Calculated properties

* CaAl<sub>2</sub>S<sub>4</sub> in I422, -1.6% uniaxial strain parallel to [100]: evGW0@r2SCAN theoretical E<sub>g</sub>^dir 5.550 eV; vs expt.: unstrained CaAl2S4 (Fddd): band gap = 4.63 eV (single crystal, 300 K, optical energy gap)
* YRu in Pm-3m, uniaxially strained by -2.25% along [111], zero transverse strain: AM05 N(E) within ~0.2 eV of E<sub>F</sub> 0.849 states/eV per atom, average v<sub>F</sub> 5.578 10⁵ m/s, strain energy per atom 5.492 meV atom⁻¹, σ (uniaxial, tension positive) -4.171 GPa
* Sr<sub>4</sub>CoVO<sub>8</sub> in Pmmn: r²SCAN highest spin magnetic moment among all atomic sites 2.550 μB
* Ba2CoZnN2 in Pmmm: PBEsol+SOC magnetic moment per atom 0.0 Bohr magnetons per atom